First-principles data

NbS (P$\bar{6}$m2) by DFT (PBEsol) → mean atomic volume 15.1 Å³/atom; vs experiment: volume 15.55 Å³/atom (diffraction)
Fe$_3$Pd$_2$Pt$_2$Ni (I4mm), periodic 1/1 multilayer by MACE-MPA-0 (machine-learned potential) → compression modulus 183 GPa
ZrIr2Cu (P4/mmm) by DFT (PBEsol) (remark: doubtful: the average over energy may be far from the value at the Fermi level itself, and can even change the other way) → density of states within about 0.4 eV of the Fermi energy 0.705 states/eV per atom
MgYAu2Zn2 (P-3m1) by DFT (r2SCAN) → mean atomic volume 18.9 Å³/atom
ErIrSi$_3$ (I4mm) by DFT (r2SCAN) → mean atomic volume 17.0 Å³/atom
Cs$_2$SnGeCl$_2$Br$_4$ (Cm), periodic 1/1 multilayer by TM → electron effective mass 0.16 m_e
SrMg$_2$InO (P4/mmm) by DFT (r2SCAN) → crystal density 4.313 g/cc, mean nearest-neighbor separation 2.502 angstrom, lattice constant a 4.537 angstrom, c lattice constant 4.994 angstrom, mean separation ⟨d⟩ between strontium and its 2 closest neighbors 2.497 angstrom
AgAlGaS3Br (Cm), 1 + 1 superlattice by DFT (PBEsol) → electron effective mass 0.22 m_e
Mn$_2$Al$_4$GaGe (P$\bar{6}$m2), periodic 1/1 multilayer by PBEsol+DMFT → computed energy band gap 0.00 eV
Ta$_3$Nb$_3$Zn$_2$ (R32), periodic 1/1 multilayer by SevenNet-0 (machine-learned potential) → compression modulus 173 GPa
Mo$_3$Cd (Pm$\bar{3}$n) by DFT (PBEsol) (remark: doubtful: the average over energy may be far from the value at the Fermi level itself, and can even change the other way) → density of states within about 0.4 eV of the Fermi energy 0.649 states/eV per atom
Sc$_2$Ti$_2$GaGe (P4mm), periodic 1/1 multilayer by DFT (LDA) → density of states within about 0.4 eV of the Fermi energy 1.077 states/eV per atom, largest atomic spin magnetic moment 0.000 μB
Ni$_2$MnFe (P4/mmm), periodic 1/1 multilayer by DFT (PBEsol) (remark: not the ground state) → mean atomic volume 10.7 Å³/atom
NaPoSeS (P2/c), periodic 2/2 multilayer by DFT (PBEsol) → formation energy -0.53 eV per atom
CrWMn$_2$O$_8$ (Amm2), periodic 1/1 multilayer by mTASK → magnetic moment per atom 0.83 μB/atom
PbAt$_2$, nanosheet, bilayer, one layer rotated by 180°, At directly above At by hybrid DFT (HSE06) → ionization energy 6.19 eV
Pd$_2$B (Pnnm) by LDA+SOC → density of states within about 0.4 eV of the Fermi energy 0.274 states/eV per atom
CaMg$_2$Se$_3$ (P$\bar{3}$m1) by SCAN → mean atomic volume 22.1 Å³/atom
AuAlSn (P4$_2$/mmc), periodic 1/1 multilayer by DFT (PBEsol) → computed energy band gap 0.00 eV
MoRh (P4/mmm) by PBEsol+DMFT → maximum dynamically screened moment of a d shell in the paramagnetic state 0.098 μB, maximum short-time (τ = 0) d-shell moment 1.776 μB, effective mass enhancement 1.135
FeCoZnSi (P4/mmm), 1 + 1 superlattice by PET-OMat-S (machine-learned potential) → compression modulus 173 GPa
TbYCuInC (Pmmm), periodic 1/1 multilayer by DFT (PBEsol) → computed energy band gap 0.00 eV
Ba$_2$LiCuAs$_2$ (C2/m), periodic 1/1 multilayer by PET-MAD-S 1.6 (machine-learned potential) → Θ$_D$ (elastic) 213.1 K
InAlCu<sub>2</sub>Br<sub>8</sub> (C2), 2 + 2 superlattice by revTPSS (remark: doubtful: it includes the strain energy of another functional's geometry) → formation energy -0.77 eV per atom
Ti2Ni2SiGe (Pmc21), 4 + 4 superlattice by DFT (PBEsol) → Voigt–Reuss–Hill shear modulus 101.7 GPa, VRH-averaged elastic modulus E 256.8 GPa, Hill-averaged Poisson ratio 0.263, longitudinal sound speed in the polycrystalline material 6.918 km s⁻¹, shear sound speed (polycrystalline) 3.922 km s⁻¹, Θ$_D$ (elastic) 550.2 K
Cd$_2$ScN (R$\bar{3}$m) by hybrid DFT (HSE06) → mean atomic volume 18.7 Å³/atom
LiLa$_2$AuO$_2$TeS (Pm), periodic 2/2 multilayer by MACE-MPA-0+D3(BJ) (machine-learned potential) → mean atomic volume 19.1 Å³/atom
Mn$_4$Fe$_2$AlGa (Pmmm), periodic 2/2 multilayer by DFT (PBEsol) → density of states within about 0.4 eV of the Fermi energy 0.900 states/eV per atom, degree of spin polarisation around E$_F$ 11.54 %, largest atomic spin magnetic moment 1.901 μB
TiCd (P4/nmm) by DFT (r2SCAN) → formation energy -0.07 eV per atom
PtPdSi (P4/nmm) by SCAN (remark: doubtful: it includes the strain energy of another functional's geometry) → formation energy -0.75 eV per atom
monoclinic Ba$_2$BiSbO$_6$, periodic 1/1 multilayer by hybrid DFT (HSE06) → formation energy -2.10 eV per atom
LuOBr, nanosheet, parallel-stacked bilayer, Br on top of Lu by vdW-DF-C09 → EA 3.45 eV